Computed values

[DFT (PBE)] Ge3Si3N8 [P-6], V(N)^{0} defect (next to 2 Ge and 1 Si), 28-atom simulation cell: average outward movement of the atoms coordinating the defect site = 0.131 Å, largest displacement of a host atom = 0.811 Å
[MS2] TiIrO4 [P-421m], In(Ti) defect, 1 out of 4: density of states N(E) averaged over approximately EF ± 0.4 eV = 0.355 states/eV per atom
[optB86b-vdW] Bi4S3Se3 [Pm], Pb(Bi) defect (site 7 of 8), 1 out of 16 (remark: doubtful: it includes the strain energy of another functional's geometry): substitution energy E_sub = 0.50 eV
[DFT-LDA] alpha-PbO2-type titania: length of lattice vector a = 4.505 Å, unit-cell edge length b = 5.446 Å, unit-cell parameter c = 4.853 Å, mass density = 4.455 g/cm3, mean nearest-neighbour (NN) spacing = 1.863 Å, shortest nearest-neighbor distance = 1.863 Å; vs observed: a = 4.531, b = 5.501, c = 4.906 Å (powder, on the paper's own axes), density 4.39 g/cm³ (srilankite)
[DFT (PBEsol)] Sb2O5 [Cmcm]: calculated energy band gap = 0.49 eV; vs observed: Sb2O5 (phase not stated): band gap 3.0 eV (anodic passive film on the metal)
[r2SCAN+rVV10] Al7P2As5 [R3m], S(As) defect (site 4 of 5), 1 out of 15 (remark: doubtful): net spin magnetization integrated over the cell = 0.111 Bohr magnetons, largest atomic spin magnetic moment = 0.009 Bohr magnetons
[DFT (PBEsol)] MoSiC2 [P3m1], Ga substituting for Si (site 2 of 2), 1 in 8: density of states N(E) averaged over approximately EF ± 0.4 eV = 0.400 states/eV per atom
[r2SCAN meta-GGA] Sn2GeSi [C2/m] (remark: doubtful): density of states N(E) averaged over approximately EF ± 0.2 eV = 0.042 states/eV per atom
[DFT (PBE)] CdZnTe2 [R3m]: length of lattice vector a = 4.519 Å, unit-cell parameter c = 22.27 Å, mass density = 5.478 g/cm3, mean nearest-neighbour (NN) spacing = 2.726 Å, shortest nearest-neighbor distance = 2.674 Å
[PBE+D3(BJ)] Mn2VSbTe5 [P3m1]: atomic volume = 25.3 Å^3/atom
[r2SCAN0] Cs3RbGa4S8 [C2]: calculated energy band gap = 5.28 eV
[SevenNet-0 (machine-learned potential)] Fe2PtNi9 [P-3m1], (0001) surface, 18.6 Å film: specific surface energy = 1.90 J/m^2
[DFT (PBE)] AlIn [P4/mmm]: atomic volume = 22.0 Å^3/atom
[DFT (PBE)] hafnium titanate (HfTiO4) [I-4m2], vanadium substituting for titanium, 1 out of 5: net spin magnetization integrated over the cell = 1 Bohr magnetons, largest atomic spin magnetic moment = 0.899 Bohr magnetons
[DFT (PBEsol)] B11 TiAg: atomic volume = 16.6 Å^3/atom; vs observed: TiAg (P4/mmm): volume 17.17 Å³/atom (diffraction)
[DFT (PBEsol)] galena (lead sulphide) [Fm-3m] (remark: doubtful: it includes the strain energy of another functional's geometry): formation energy = -0.54 eV atom⁻¹; vs observed: formation enthalpy -98 kJ/mol, or -0.508 eV/atom (298 K)